DFT results

PET-OMat-S+D3(BJ) (machine-learned potential) predicts that sulphur (S) [P3221] (shear strain of +3.6% between the [1-100] and [11-20] directions) has an energy relative to the unstrained cell of 0.684 meV/atom and a shear stress of 0.257 GPa.

optB88-vdW predicts that strontium lanthanum niobium oxide (Sr2LaNbO6) [Fm-3m] has a formation energy of -3.27 eV/atom.

PBEsol predicts that SrSn4Se3S2 [Immm] has a volume of 26.1 Å³/atom.

r2SCAN+SOC predicts that Nb6CN5 [P-6m2] has a formation energy of -1.17 eV/atom.

PBEsol predicts that Zn2ZrO4 [C2/m] has a transverse speed of sound in a polycrystal of 2.812 km/s and an elastic Debye temperature of 401.0 K.

r2SCAN+rVV10 gives hafnium molybdenum selenide (HfMoSe4) [C2/m] a mean distance from the Mo site to its 6 nearest neighbours of 2.597 Å.

r²SCAN gives sodium gallium indium bromide (NaGaIn2Br6) [R-3] a hole mass (harmonic mean over directions) of 1.942 m_e.

r²SCAN gives MgYAu2 [Fm-3m] (remark: doubtful: two programs disagree under PBEsol) an electron-phonon coupling constant λ of 0.683.

TPSS gives B2 ZrCo [Pm-3m] (remark: not the ground state) a calculated band gap of 0.00 eV.

PBEsol+D3(BJ) predicts that Li2TeIBr5 [Cm] (under uniaxial strain of +1% in the [100] direction) has an energy relative to the unstrained cell of 0.286 meV/atom and a uniaxial stress, positive in tension of 0.381 GPa.

r²SCAN predicts that scandium monogermanide (ScGe) [Cmcm] ((001)-plane biaxial strain: +1.6%) (remark: without LO-TO splitting) has a highest zone-center phonon frequency of 259 cm-1.

BEEF-vdW gives calcium cadmium antimonide (CaCd2Sb2) [P-3m1] (2 GPa) a calculated band gap of 0.21 eV.

r²SCAN predicts that intermetallic WPtRh [I4mm] has a density of 17.92 g/cm³, a mean distance to the nearest neighbour of 2.690 Å, a lattice constant a of 2.767 Å, a lattice constant c of 11.66 Å and a mean distance from the Rh site to its 12 nearest neighbours of 2.764 Å.

PET-OMAD-S (machine-learned potential) predicts that intermetallic Pt2CuAl6 [P-3m1] has a bulk modulus of 110 GPa.

PET-MAD-S 1.6 (machine-learned potential) predicts that intermetallic V6MoRh [Cmmm] has a formation energy of -0.22 eV/atom.

As measured, PtGe (Pnma) has a volume of 16.14 Å³/atom (diffraction). r²SCAN gives platinum monogermanide (PtGe) [P3m1] a volume of 18.7 Å³/atom.